Calculated properties

tetragonal HfMgN₂ [No. 122]
functional: PBE
calculated band gap: 2.5 eV

CdMgO2 [P3m1]
functional: PBE0@PBE
calculated band gap: 2.9 eV

CaZrPd4Bi2 [R-3m], at 2 GPa
functional: vdW-DF-cx
calculated band gap: 0.0 eV

monoclinic ordered Ta₀.₂₅Nb₀.₇₅N [No. 5], C2 order with 38% unlike pairs
functional: PBE
calculated band gap: 0.0 eV

monoclinic Li₂CO₃ [No. 12]
functional: HSE06@PBE
calculated band gap: 6.6 eV
experimental value: Li2CO3 (C2/c): optical gap = 7.5 eV (roughly, between 7.1 and 7.6 eV by the onset's assumed shape, at 295 K, by reflection electron energy loss spectroscopy)

monoclinic Zr₃SiO₈ [No. 10]
functional: LAK
calculated band gap: 3.3 eV

monoclinic Pb₃Se₂Te [No. 12], +2% biaxial strain in the (001) plane
functional: PBE
calculated band gap: 0.4 eV

cubic AlLaO₃, +1% biaxial strain in the (111) plane
functional: PBEsol
calculated band gap: 3.4 eV
experimental value: unstrained AlLaO3 (R-3c): band gap = 5.6 eV (single crystal, optical measurement)

monoclinic ordered Ge₀.₅Si₀.₅O₂ [No. 10]
functional: HSE06+D3(BJ)
calculated band gap: 5.1 eV

Ca2BiNbO6 [Pmm2]
functional: PBE
calculated band gap: 1.4 eV

TiSi3C4 [P3m1]
functional: PBE
calculated band gap: 1.1 eV

cubic CoPtW₆ [No. 200]
functional: revPBE
calculated band gap: 0.0 eV